Computed values

Within HSE06, Y3Pd2Al7 [R-3m] is found to have a near-Fermi-level density of states (DOS, window half-width ≈ 0.4 eV) of 0.374 states/eV per atom.
Within r2SCAN, In8As3Sb5 [C222] is found to have a near-Fermi-level density of states (DOS, window half-width ≈ 0.4 eV) of 0.396 states/eV per atom.
Within TPSS, Hf4Se7Te [P3m1] (-3% biaxial strain in the (0001) plane) is found to have a near-Fermi-level density of states (DOS, window half-width ≈ 0.4 eV) of 0.169 states/eV per atom.
Within AM05, Al2 Co3 Mn1 [P3̄m1, trigonal] is found to have a near-Fermi-level density of states (DOS, window half-width ≈ 0.4 eV) of 0.644 states/eV per atom, an electron spin polarization in an energy window around E_F of 54.69 % and a maximum spin magnetic moment on a single atom of 2.563 μB.
NiIn5 [I4/mcm] was studied in PBEsol, where its near-Fermi-level density of states (DOS, window half-width ≈ 0.4 eV) equals 0.357 states/eV per atom.
Within MVS, Te1 W2 [C2/m, monoclinic] is found to have a near-Fermi-level density of states (DOS, window half-width ≈ 0.4 eV) of 0.482 states/eV per atom.
Within PBEsol, C1 V2 [Pnma, orthorhombic] is found to have a near-Fermi-level density of states (DOS, window half-width ≈ 0.4 eV) of 0.588 states/eV per atom.
Sr2Mg2ZnAu3Ga4 [Cm] was studied in r2SCAN (remark: doubtful), where its near-Fermi-level density of states (DOS, window half-width ≈ 0.4 eV) equals 0.320 states/eV per atom.
Ni1 V5 [P6₃/mmc, hexagonal] (on the lattice of Ta5Ni) was studied in PBEsol, where its near-Fermi-level density of states (DOS, window half-width ≈ 0.4 eV) equals 1.740 states/eV per atom, its electron spin polarization in an energy window around E_F equals 3.85 % and its maximum spin magnetic moment on a single atom equals 0.412 μB.
Within r2SCAN, Co5 Ir1 Ti6 [Immm, orthorhombic] (+1% uniaxial strain along [010]) is found to have a near-Fermi-level density of states (DOS, window half-width ≈ 0.4 eV) of 0.640 states/eV per atom, an electron spin polarization in an energy window around E_F of 65.03 %, a maximum spin magnetic moment on a single atom of 1.473 μB, a strain energy per atom of 0.886 meV atom⁻¹ and a uniaxial stress (tension positive) of 2.067 GPa.
Within HSE06, MoAu5 [P2/m] (-1.6% biaxial strain in the (001) plane) is found to have a near-Fermi-level density of states (DOS, window half-width ≈ 0.4 eV) of 0.336 states/eV per atom and a maximum spin magnetic moment on a single atom of 2.749 μB.
Within BEEF-vdW, Au1 Mg8 Pd2 Pt4 Zn1 [P2/m, monoclinic] is found to have a near-Fermi-level density of states (DOS, window half-width ≈ 0.4 eV) of 0.351 states/eV per atom.
Mn2 Nb1 W1 [Fm3̄m, cubic] was studied in PBEsol, where its near-Fermi-level density of states (DOS, window half-width ≈ 0.4 eV) equals 1.269 states/eV per atom.
Within OFR2, LuVO₃ perovskite (at 15 GPa) is found to have a near-Fermi-level density of states (DOS, window half-width ≈ 0.4 eV) of 0.399 states/eV per atom, an electron spin polarization in an energy window around E_F of 99.87 % and a maximum spin magnetic moment on a single atom of 1.786 μB. In the lab, LuVO3 (Pnma) at ambient pressure shows an ordered moment of 1.2 μB (single crystal, for V, single-crystal neutron diffraction and spherical neutron polarimetry).
C₂₄H₁₂Cl₄N₄O₂S₈ [P1̄, triclinic] (at 6 GPa) was studied in BEEF-vdW, where its near-Fermi-level density of states (DOS, window half-width ≈ 0.4 eV) equals 0.067 states/eV per atom.
Ru5Pt2Si2Ge2 [P3m1] (at 10 GPa) was studied in SCAN, where its near-Fermi-level density of states (DOS, window half-width ≈ 0.4 eV) equals 0.677 states/eV per atom.
Hg1 Se6 Sn5 [C2/m, monoclinic] was studied in r2SCAN, where its near-Fermi-level density of states (DOS, window half-width ≈ 0.4 eV) equals 0.264 states/eV per atom.
Ge2 Li1 P3 [Cm, monoclinic] was studied in PBEsol+D3(BJ), where its near-Fermi-level density of states (DOS, window half-width ≈ 0.4 eV) equals 0.198 states/eV per atom.
Pu1 Si1 [Pnma, orthorhombic] was studied in PBEsol, where its near-Fermi-level density of states (DOS, window half-width ≈ 0.4 eV) equals 2.723 states/eV per atom, its electron spin polarization in an energy window around E_F equals 81.81 % and its maximum spin magnetic moment on a single atom equals 4.932 μB.
Ca1 O9 Ta7 [P4/mmm, tetragonal] was studied in PBEsol, where its near-Fermi-level density of states (DOS, window half-width ≈ 0.4 eV) equals 0.225 states/eV per atom, its G_H equals 121.3 GPa, its E_Hill equals 310.5 GPa, its c11 equals 546.8 GPa, its c12 equals 104.1 GPa and its c13 equals 106.2 GPa.
HfTiNb2Si8 [P2] was studied in PBEsol, where its near-Fermi-level density of states (DOS, window half-width ≈ 0.4 eV) equals 0.274 states/eV per atom.
Within vdW-DF, Co6 Ge6 Ti1 [P6/mmm, hexagonal] (-2.25% uniaxial strain along [0001], other dimensions held) is found to have a near-Fermi-level density of states (DOS, window half-width ≈ 0.4 eV) of 0.860 states/eV per atom, a strain energy per atom of 6.460 meV atom⁻¹ and a uniaxial stress (tension positive) of -7.164 GPa.
Within r2SCAN, Fe1 Ta1 [Pm3̄m, cubic] (spins up-up-down-down) is found to have a near-Fermi-level density of states (DOS, window half-width ≈ 0.4 eV) of 0.839 states/eV per atom and a maximum spin magnetic moment on a single atom of 1.561 μB.
Al3 Ni1 Pd1 Pt1 Zr3 [P6̄2m, hexagonal] was studied in PBEsol, where its near-Fermi-level density of states (DOS, window half-width ≈ 0.4 eV) equals 0.487 states/eV per atom.